Calculated properties

DFT-PBEsol run on FeRhPdGa (space group F-43m) finished: cell volume per atom = 13.5 A^3/atom
MACE-MPA-0 (machine-learned potential) run on Fe5Co3PtNi (space group P4mm), uniaxial [110] strain of -1.5% (remark: doubtful: it relaxed to a cell whose proportions differ from the given one's by over 8%) finished: elastic strain energy = 0.864 meV atom⁻¹, uniaxial stress σ (positive in tension) = -1.457 GPa
GW (G₀W₀@HSE06) run on Sr2GeS3 (space group C2/c), lattice parameters set to Sr2SnS3 values finished: calculated bandgap energy = 3.57 eV
r²SCAN+D3(BJ) run on Bi4Ge3O12 (space group I4/mmm) finished: cell volume per atom = 11.8 A^3/atom; vs experiment: Bi4Ge3O12 (I-43d): volume 15.22 Å³/atom (diffraction)
TASK run on Ti2TaNbNi2Ge10 (space group I4/mmm) finished: electronic DOS in a window of about ±0.4 eV centered on the Fermi energy = 0.405 states/eV per atom
rVV10 run on RePt2SSe5 (space group P3m1) finished: total magnetic moment per atom = 0.11 Bohr magnetons per atom
PBEsol+SOC run on Fe2Co2Sn (space group R-3m) finished: total magnetic moment per atom = 1.57 Bohr magnetons per atom
DFT-r2SCAN run on Zr2Ti2Si3 (space group C2/m) finished: electronic DOS in a window of about ±0.2 eV centered on the Fermi energy = 0.604 states/eV per atom
PET-MAD-S 1.6 (machine-learned potential) run on Ti2V2C3 (space group C2/m) finished: cell volume per atom = 10.8 A^3/atom
DFT-PBEsol run on ScSbY2O6 (space group R3) finished: hole effective mass (harmonic mean over directions) = 3.982 mₑ
PET-MAD-S 1.6 (machine-learned potential) run on PbSn4Te5 (space group R-3m) finished: bulk modulus B = 38 GPa
SevenNet-0 (machine-learned potential) run on Pb2SnSTe2 (space group I4/mmm) finished: elastic constant C44 = 9.90 GPa, Hill-averaged Poisson ratio = 0.290, polycrystalline P-wave velocity = 2.888 km/s, vt (polycrystal) = 1.570 km/s, θD from elastic constants = 163.8 K
DFT-HSE06 run on HNiOCl (space group Cm), spin spiral, turn angle 120° finished: total magnetic moment per atom = 0.00 Bohr magnetons per atom
SevenNet-l3i5 (machine-learned potential) run on Mg4Cd3Se5Te2 (space group R3m) finished: isotropic shear modulus μ (Hill approximation) = 25.49 GPa, modulus of elasticity (Hill average) = 66.55 GPa, elastic constant C11 = 90.42 GPa, elastic constant C12 = 39.97 GPa, elastic constant C13 = 40.02 GPa, elastic constant C33 = 92.51 GPa
DFT-r2SCAN run on delafossite CuInO2 (space group R-3m), -1.5% uniaxial strain along [1-100] finished: cell volume per atom = 13.7 A^3/atom; vs experiment: unstrained CuInO2 (R-3m): volume 13.60 Å³/atom (diffraction)
r²SCAN+rVV10+SOC run on C3H9ClPb (space group P21/m) finished: hole effective mass (harmonic mean over directions) = 2.657 mₑ
DFT (LDA) run on TiZr2SSe5 (space group P3m1) finished: calculated bandgap energy = 0.00 eV
MACE-MPA-0 (machine-learned potential) run on ZrWNbC3 (space group P3m1) finished: lowest q = 0 optical phonon frequency ν_opt (minus sign if imaginary) = 62.30 cm^-1
r²SCAN+D3(BJ) run on Bi2Te3-type In2Te3 (space group R-3m), uniaxial ε_[11-20] = +2.25%, ε⊥ = 0 finished: electronic DOS in a window of about ±0.2 eV centered on the Fermi energy = 0.226 states/eV per atom, elastic strain energy = 3.565 meV atom⁻¹, uniaxial stress σ (positive in tension) = 1.617 GPa
PET-OMat-S (machine-learned potential) run on Ta7Ru (space group I4/mmm) (remark: without LO-TO splitting) finished: highest Γ-point phonon frequency = 179 cm^-1
DFT-PBEsol run on RbKNaP (space group P63mc) finished: lowest q = 0 optical phonon frequency ν_opt (minus sign if imaginary) = 52.81 cm^-1, threshold energy for strong absorption (10 per micrometer) = 1.684 eV, R(589 nm) = 38.39 %, refractive index at 589 nm = 2.822, optical constant k at λ = 589 nm = 1.927, refractive index at 193 nm = 0.830
optPBE-vdW run on WCoNi2Ge2 (space group P4mm), on the lattice of WPdNi2Ge2 finished: total magnetic moment per atom = 0.22 Bohr magnetons per atom
DFT-HSE06 run on HfCoSi (space group Pnma) finished: calculated bandgap energy = 0.00 eV
DFT-PBEsol run on NbTiPt6 (space group P4/mmm) finished: cell volume per atom = 15.1 A^3/atom
EAM (force field) run on Ti3Mo (space group Cmcm) finished: isotropic shear modulus μ (Hill approximation) = 53.17 GPa, modulus of elasticity (Hill average) = 140.3 GPa, energy difference ΔE with respect to the Immm phase = -3.59 meV atom⁻¹, Hill-averaged Poisson ratio = 0.320, polycrystalline P-wave velocity = 5.890 km/s, vt (polycrystal) = 3.032 km/s
DFT-HSE06 run on La2AgAuIn4 (space group Amm2) finished: lowest q = 0 optical phonon frequency ν_opt (minus sign if imaginary) = 50.88 cm^-1
TPSS run on ordered MgS0.8Te0.2 (space group I-4) (remark: doubtful: it includes the strain energy of another functional's geometry) finished: ΔEf = -1.36 eV atom⁻¹
HISS run on Au3In (space group Pmmn) finished: electronic DOS in a window of about ±0.2 eV centered on the Fermi energy = 0.214 states/eV per atom
DFT-HSE06 run on NiSbO4 (space group I41md), lattice parameters set to NiPO4 values finished: largest atomic spin magnetic moment = 0.925 Bohr magnetons
DFT-r2SCAN run on Pt3BiSb2 (space group Cmcm) finished: lattice constant a = 12.75 Å, b = 7.342 Å, unit-cell parameter c = 5.535 Å, ρ_calc = 13.30 g/cm³, average nearest-neighbour interatomic distance = 2.765 Å
DFT-r2SCAN run on CsCd4Bi3 (space group P4/mmm), -1.2% uniaxial strain along [110] finished: electronic DOS in a window of about ±0.2 eV centered on the Fermi energy = 0.101 states/eV per atom, elastic strain energy = 0.380 meV atom⁻¹, uniaxial stress σ (positive in tension) = -0.267 GPa
PET-OMAD-S (machine-learned potential) run on Pd3Au2Sn3 (space group R-3m) finished: bulk modulus B = 114 GPa